S8O in Pca21 by r²SCAN+D3(BJ) -> lattice constant a 13.17 Å, lattice constant b 7.995 Å, lattice constant c 7.912 Å, density 2.173 g/cm³, mean distance to the nearest neighbour 1.892 Å, shortest distance from S to its first shell of neighbours 1.478 Å; vs observed: a = 13.197, b = 7.973, c = 8.096 Å (diffraction, on the paper's own axes), density 2.13 g/cm³
In9GaPb2 in P4/mmm, (010) in-plane biaxial strain of +0.5% by PET-OMat-S (machine-learned potential) -> energy relative to the unstrained cell -0.054 meV/atom, mean in-plane stress, positive in tension -0.050 GPa
Mg4SSe2Te in C222, ε_[001] = -1.6%, uniaxial by DFT (PBEsol) (remark: doubtful) -> hole mass (harmonic mean over directions) 1.240 m_e
Ca2TaO4 in I4/mmm by MACE-MPA-0 (machine-learned potential) -> formation energy -2.95 eV per atom
Ta2Ir in I4/mmm, ε_[001] = -2%, uniaxial by PET-MAD-S 1.6 (machine-learned potential) -> volume 16.8 Å³ per atom
AlTaN2O in P4mm, at 10 GPa by r2SCAN meta-GGA -> shear modulus (Hill average) 56.53 GPa, Young's modulus (Hill average) 148.6 GPa, elastic constant C11 309.9 GPa, elastic constant C12 113.9 GPa, elastic constant C13 114.9 GPa
Pb2SnHg2Se5 in I4mm by PET-OMat-S (machine-learned potential) (remark: without LO-TO splitting) -> highest zone-center phonon 151 cm⁻¹
C5Cl3BrOS in P21/c by r²SCAN+D3(BJ) -> electron effective mass 4.16 electron masses
Rb3MnCl5 in I4/mcm, lattice fixed to that of Cs3MnCl5 by DFT (PBEsol) -> largest spin moment on one atom 4.231 μB
Fe3CoPtNi7 in Pmmm by PBEsol+DMFT -> largest lasting moment of a d shell in the paramagnet 2.558 μB, largest instantaneous moment of a d shell 2.769 μB
ZnAl2ZrN4 in Pm by rev-vdW-DF2 (remark: doubtful: it includes the strain energy of another functional's geometry) -> formation energy -1.25 eV per atom
BeNaAgSiSe4 in I-4, 33% unlike-species pairs, I-4 ordering by SOGGA (remark: doubtful: it includes the strain energy of another functional's geometry) -> energy relative to the I-4 order with 100% unlike pairs 82.92 meV/atom
Ta4Mn in I4/m, lattice fixed to that of Ta4Mo by DFT (PBEsol) -> density of states within about 0.2 eV of the Fermi level 0.928 states/eV per atom
SrScS2 in R-3m by HSE06 hybrid DFT -> lowest optical phonon at the zone centre (negative if imaginary) 145.5 cm⁻¹
Hf2TaGe2 in P4/mbm by DFT (PBEsol) -> bulk modulus 166 GPa
Au3Ag7 in C2/m by HISS -> volume 17.6 Å³ per atom
PrAg3Sb2 in P-3m1 by r2SCAN meta-GGA -> magnetic moment 0.37 μB per atom
Ag2HfSeO6 in Fm-3m, lattice fixed to that of Ag2HfTeO6 by QSGW -> computed smallest direct gap 3.284 eV
Y3PbC in Pm-3m, (110) in-plane biaxial strain of +0.8% by DFT-LDA -> density of states within about 0.2 eV of the Fermi level 0.483 states/eV per atom
Pb2In2O5 in Immm by TPSS (remark: doubtful: it includes the strain energy of another functional's geometry) -> formation energy -0.92 eV per atom
Mo3Ga2 in P4/mbm, on the lattice of Mo3Al2 by r2SCAN meta-GGA -> density of states within about 0.2 eV of the Fermi level 0.681 states/eV per atom
BaP2O4H4 in Ccce, ε_[001] = +0.5%, uniaxial by HSE06+D3(BJ) -> computed band gap 6.52 eV
WVPd4 in P4/mmm by DFT (PBEsol) -> volume 14.3 Å³ per atom
Al4Nb3C6 in R-3m by BLYP (remark: doubtful: it includes the strain energy of another functional's geometry) -> formation energy -0.45 eV per atom
Rh2Mg3 in P-3m1 by DFT (PBEsol) -> formation energy -0.23 eV per atom
Zr8Ir5RhMn2 in Cm by PET-OMat-S (machine-learned potential) -> bulk modulus 138 GPa
CsSrH3 in Pm-3m, +2% uniaxial strain along [001] by DFT-LDA -> static dielectric constant 21.5
UCoGa5 in P4/mmm by DFT (PBEsol) (remark: without LO-TO splitting) -> highest zone-center phonon 265 cm⁻¹
Cs2NaAlI6 in P-3m1 by DFT (PBEsol) -> volume 42.2 Å³ per atom
A15 V3Ir by DFT (PBEsol) -> volume 13.2 Å³ per atom; vs observed: volume 13.70 Å³/atom (diffraction)
NiBiO4 in I41md by OFR2 -> magnetic moment 0.17 μB per atom
SrAu5Zn in I-4m2 by PET-MAD-S 1.6 (machine-learned potential) -> formation energy -0.45 eV per atom